Simulation summary

Co1 Fe3 Ta2, thin film exposing the (10-10) face, ca. 12 Å thick, in the ordered crystal's own setting, outermost Fe sites occupied by Ru
functional: r2SCAN
remark: doubtful
work function: 4.34 eV

Pd8 Ti2 V1 in C2/m, (100) face, t<sub>film</sub> = 13.1 Å
functional: PBEsol
work function: 3.74 eV

Pt5Ni4 in C2/m, (100) surface, 8.0 Å film
functional: vdW-DF
work function: 4.49 eV

TaSe2 in P-6m2, sheet, 3 layers
functional: LDA
remark: doubtful: the cells may differ in a second way, such as a distortion that only some of them made, so their differences needn't come from the stated change
work function: 5.83 eV
expt.: TaSe2 (P63/mmc): work function = 5.5 eV (film, 4 layers, in-situ ultraviolet photoemission)